Al4 Ga1 N2 P3 in I-4m2 (uniaxial [001] strain of -0.5%) was studied in DFT (PBEsol), where its volume equals 16 Å³ per atom. ordered CuCo4In2.5Ga0.5 in I4/mmm was studied in DFT (PBEsol), where its volume equals 13 Å³ per atom. Within DFT (PBEsol), K1 S6 U2 in Immm is found to have a volume of 22 Å³ per atom. CdZn4O5 in I4/mmm was studied in DFT (PBEsol), where its volume equals 11 Å³ per atom. Within DFT (r2SCAN), Cd1 Mn1 Te2 in Cm is found to have a volume of 33 Å³ per atom. Within DFT (PBEsol), WNi2Zn3 in P4/mmm is found to have a volume of 13 Å³ per atom. Al in Im-3m (at 2.5 GPa) was studied in SCAN, where its volume equals 16 Å³ per atom. In the lab, Al (Fm-3m) at ambient pressure shows a volume of 16.41 Å³/atom (diffraction). Within PET-OMat-S (machine-learned potential), Ga2 Mg1 S2 Se2 in P1 is found to have a volume of 25 Å³ per atom. In2 S3 Sn3 Te3 in R3m was studied in rVV10, where its volume equals 29 Å³ per atom. Ta1 W7 in P4/mmm was studied in EAM (force field), where its volume equals 16 Å³ per atom. Se1 Te2 in P63mc was studied in HSE06+D3, where its volume equals 30 Å³ per atom. Within DFT (PBEsol), HfSiO4 in Pmmm is found to have a volume of 10 Å³ per atom. When HfSiO4 (I41/amd) is measured, the volume is 10.73 Å³/atom (diffraction). O1 Zr3 in P6322 (+3% equibiaxial strain in (11-20)) was studied in DFT (r2SCAN), where its volume equals 18 Å³ per atom. Measurements on unstrained O1 Zr3 (R-3c) find a volume of 17.83 Å³/atom (diffraction). As2 Ir2 O7 in Fd-3m was studied in MS1, where its volume equals 11 Å³ per atom. Within DFT (r2SCAN), ordered K0.5Rb0.5SeO4F in P1 (-1% equibiaxial strain in (010)) is found to have a volume of 16 Å³ per atom. Al2 Co6 Ga3 In1 in Cm was studied in DFT (PBEsol), where its volume equals 12 Å³ per atom. CH2ClI in Pna21 was studied in r2SCAN+rVV10 (remark: doubtful: it relaxed to a cell whose proportions differ from the given one's by over 8%), where its volume equals 19 Å³ per atom. When CH2ClI (Pna21) is measured, the volume is 20.71 Å³/atom (180 K, diffraction). Within HISS, Sc1 W5 in C2/m is found to have a volume of 16 Å³ per atom. Within DFT (PBEsol), ordered K0.25Li0.75TaO3 in Im-3 is found to have a volume of 11 Å³ per atom. Ni4 Ti1 in R-3m was studied in DFT (r2SCAN), where its volume equals 12 Å³ per atom. ordered Co2FeSn0.25Si0.75 in Pm-3m was studied in DFT (PBEsol), where its volume equals 11 Å³ per atom. Within r2SCAN+rVV10, P2 Zn1 in R3m is found to have a volume of 16 Å³ per atom. As measured, P2 Zn1 (P41212) has a volume of 19.99 Å³/atom (diffraction). Bi4 Hf1 Pt4 Zr2 in I-42m was studied in DFT (PBEsol), where its volume equals 24 Å³ per atom. RbTaBr6 in R-3m was studied in DFT (r2SCAN), where its volume equals 35 Å³ per atom. Fe1 Hf2 Pt1 Sb2 in I-42d was studied in r2SCAN+rVV10, where its volume equals 20 Å³ per atom. CaInVF6 in P312 (+2% uniaxial strain along [0001]) was studied in DFT (r2SCAN), where its volume equals 18 Å³ per atom. CaLi in Pm-3m was studied in PET-OMAD-S (machine-learned potential), where its volume equals 31 Å³ per atom. Within SevenNet-0 (machine-learned potential), Fe1 O6 Pb2 Ti1 in Fm-3m is found to have a volume of 13 Å³ per atom. Fe1 S3 U1 in Cmcm (uniaxial [001] strain of +1.6%) was studied in DFT (r2SCAN) (remark: doubtful: it relaxed to a cell whose proportions differ from the given one's by over 8%), where its volume equals 19 Å³ per atom. Pb6 S1 Se5 in P-62m was studied in DFT (r2SCAN), where its volume equals 29 Å³ per atom. Within DFT (PBEsol), zircon ScVO4 (+1.5% equibiaxial strain in (110)) is found to have a volume of 12 Å³ per atom. Experimentally, unstrained ScVO4 (I41/amd) has a volume of 11.72 Å³/atom (diffraction). In4 Se7 Sn1 in P-3m1 was studied in optB88-vdW, where its volume equals 27 Å³ per atom.